Simulation summary

tetragonal calcium titanate (I4/mcm, tetragonal), -1.2% biaxial strain in the (001) plane
functional: GGA-PBEsol
V/N: 11 Å³ per atom
experimental value: unstrained CaTiO3 (I4/mcm): volume = 11.76 Å³/atom (298 K, diffraction)

Pb3HfTi2O9 (Pm)
functional: GGA-PBEsol
remark: doubtful
reciprocal of the direction-averaged inverse hole effective mass: 0.501 m_e

cadmium iodide, sheet
functional: PET-MAD-S 1.6 (machine-learned potential)
wavenumber of the lowest-lying optical phonon at the Brillouin zone centre (negative if imaginary): 50.57 cm⁻¹

high tridymite (silica), +1.6% uniaxial strain along [0001], other dimensions held
functional: RPBE
elastic strain energy: 3.298 meV/atom
uniaxial normal stress (compression negative): 3.668 GPa

anti-Ruddlesden–Popper As2Ca4O
functional: GGA-PBEsol
wavenumber of the lowest-lying optical phonon at the Brillouin zone centre (negative if imaginary): 103.7 cm⁻¹

LuGa3O6 (Cm)
functional: MACE-MPA-0+D3(BJ) (machine-learned potential)
incompressibility: 138 GPa

fcc copper
functional: GGA-PBEsol
density of electronic states g(E) within roughly 0.2 eV on either side of the Fermi level: 0.298 states/eV per atom
⟨vF⟩: 10.94 10⁵ m/s
polycrystalline shear modulus in the Voigt-Reuss-Hill approximation: 58.50 GPa
VRH Young's modulus: 157.0 GPa
C11: 205.4 GPa
C12: 145.8 GPa
experimental value: shear modulus = 48 GPa (fcc), Young's modulus = 129.8 GPa (fcc), C11 = 168.4 GPa (fcc), C12 = 121.4 GPa (fcc)

As4Cu6K3Na3 (Cm, monoclinic), -1.5% biaxial strain in the (001) plane
functional: GGA-PBEsol
lattice parameter a: 13.59 angstrom
length of lattice vector b: 5.371 angstrom
c lattice constant: 9.571 angstrom
density ρ: 4.216 g/cc
mean nearest-neighbour distance: 2.672 angstrom
minimum first-shell distance around Na: 3.109 angstrom

In2GeSiO7 (C2/m), C2/m order with 100% unlike pairs
functional: revPBE
relative energy vs. Cm ordering: 1.032 meV/atom

Ga2SeTe3Tl2 (Fmm2, orthorhombic)
functional: GGA-PBEsol
V/N: 28 Å³ per atom

Nb2WCrN4 (Fmm2)
functional: GGA-PBE
magnetization M: 0.2 Bohr magnetons per atom

Sn4S5Se3 (P3m1)
functional: r²SCAN+rVV10
calculated smallest valence-to-conduction band gap at the same k-point: 0.965 eV
experimental value: SnS1.25Se0.75 (alloy, P-3m1): optical gap = 1.71 eV (300 K, piezoreflectance)